compound & symmetry & case & expt. & theory & remark & result \\
\hline
SrIrF6 & No. 148 & - & - & SevenNet-l3i5 (machine-learned potential) & - & enthalpy of formation -2.47 eV/atom \\
YCuIn5 & No. 123 & - & - & SevenNet-l3i5 (machine-learned potential) & - & min. optical phonon freq. at Γ (imag. as negative) 46.83 cm^-1 \\
YPt2Ag & No. 139 & - & - & M06-SX & - & N(E) within ~0.2 eV of E_F 0.207 states/eV per atom; avg. Fermi velocity v_F 9.735 10⁵ m/s \\
Nb10SnPb & No. 12 & -1.5% uniaxial strain along [100] & - & r2SCAN & - & cell parameter a 9.162 Å; cell length b 7.020 Å; c 7.311 Å; ρ_calc 9.333 g/cc; average nearest-neighbour interatomic distance 2.856 Å; shortest Nb nearest-neighbour distance 2.846 Å \\
La2ScAlO6 & No. 148 & - & - & r2SCAN & without LO-TO splitting & top zone-centre optical mode 731 cm^-1 \\
MnW5Si2 & No. 115 & - & - & HSE06 & - & S-wave velocity of the polycrystalline material 3.168 km/s; Debye characteristic temperature from elastic data 434.5 K \\
Ge3C & No. 164 & - & - & HSE12s & - & B_0 103 GPa \\
TaWN2 & No. 36 & - & - & LDA & - & enthalpy of formation -1.06 eV/atom \\
tialite (dialuminium titanium pentaoxide) & - & - & - & HSE06 & - & theoretical band gap E_g 4.84 eV \\
Ti2ZnGe3 & Amm2 & -1% biaxial strain in the (100) plane & - & TASK & - & theoretical band gap E_g 0.00 eV \\
NaMoAl2F6 & No. 225 & - & - & HISS & doubtful & harmonic mean of the directional hole effective masses 7.739 m₀ \\
CsKPt3Se4 & No. 42 & - & - & revTPSS & - & harmonic mean of the directional hole effective masses 1.045 m₀ \\
CaAlGa3O7 & No. 1 & +1% uniaxial strain along [010] & - & PBEsol & - & cell volume per atom 13.3 Å3/atom \\
Ag2CO3 & P21/m & - & - & PBEsol & without LO-TO splitting & top zone-centre optical mode 1496 cm^-1 \\
AgCdAlTe3 & No. 8 & - & - & PBEsol & - & enthalpy of formation -0.31 eV/atom \\
Zr3CoZn2 & No. 123 & - & - & HSE06 & not the ground state; doubtful & cell volume per atom 17.5 Å3/atom \\
BaYNO & No. 123 & - & - & SCAN & - & enthalpy of formation -2.05 eV/atom \\
theta-Al2O3 & C2/m & - & volume 9.37 Å³/atom (diffraction) & rigid-ion Morse (force field) & - & cell volume per atom 8.9 Å3/atom \\
Ti4NiCu & No. 123 & - & - & EAM (force field) & doubtful: it relaxed to a cell whose proportions differ from the given one's by over 8% & VRH shear modulus G 37.14 GPa; Hill-averaged Young's modulus 100.5 GPa; elastic modulus C11 128.6 GPa; elastic modulus C12 104.2 GPa; elastic modulus C13 108.2 GPa; elastic modulus C33 131.4 GPa \\
Mg4RhAu & P4/mmm & - & - & PBEsol & - & B_0 69 GPa \\
Ba2TaSnO6 & No. 225 & - & - & r2SCAN & - & N(E) within ~0.2 eV of E_F 0.195 states/eV per atom \\
2H-molybdenum(IV) telluride & No. 194 & - & highest zone-centre phonon 290 cm⁻¹ (micro-Raman) & rev-vdW-DF2 & without LO-TO splitting & top zone-centre optical mode 284 cm^-1 \\
chromium diselenide & No. 205 & on the lattice of CrS2 & - & PBEsol+DMFT & - & largest screened d-shell local moment in the paramagnetic phase 2.519 μ_B; largest unscreened (instantaneous) d-shell local moment 2.925 μ_B \\
Ta3W4Nb & No. 25 & - & - & r2SCAN & - & ρ_calc 16.57 g/cc; average nearest-neighbour interatomic distance 2.636 Å; cell parameter a 5.158 Å; cell length b 5.187 Å; c 5.137 Å; ⟨d⟩ from the Nb site to its 14 NNs 3.001 Å \\
Au2Ag8InSb & C2/m & - & - & r2SCAN & without LO-TO splitting & top zone-centre optical mode 153 cm^-1 \\
MgSc2SeS2Te & P1 & - & - & PBEsol & without LO-TO splitting & top zone-centre optical mode 340 cm^-1 \\
W5Nb4 & C2/m & - & - & PBEsol & - & min. optical phonon freq. at Γ (imag. as negative) 82.87 cm^-1 \\
NaBaBO3 & No. 12 & - & - & DD-r2SCANH+SOC & - & theoretical lowest direct bandgap 7.400 eV \\
RuCu4Al5 & No. 83 & - & - & r2SCAN & - & N(E) within ~0.2 eV of E_F 0.200 states/eV per atom \\
K2MgH3F & No. 71 & +2% biaxial strain in the (001) plane, other dimensions held & - & HSE06 & - & theoretical lowest direct bandgap 4.966 eV \\
Sr2CrTaO6 & No. 87 & - & - & Hartree-Fock & not the ground state & cell volume per atom 12.6 Å3/atom \\
Mg2Y6Ga3Si & No. 107 & - & - & r2SCAN+SOC & - & cell volume per atom 24.0 Å3/atom \\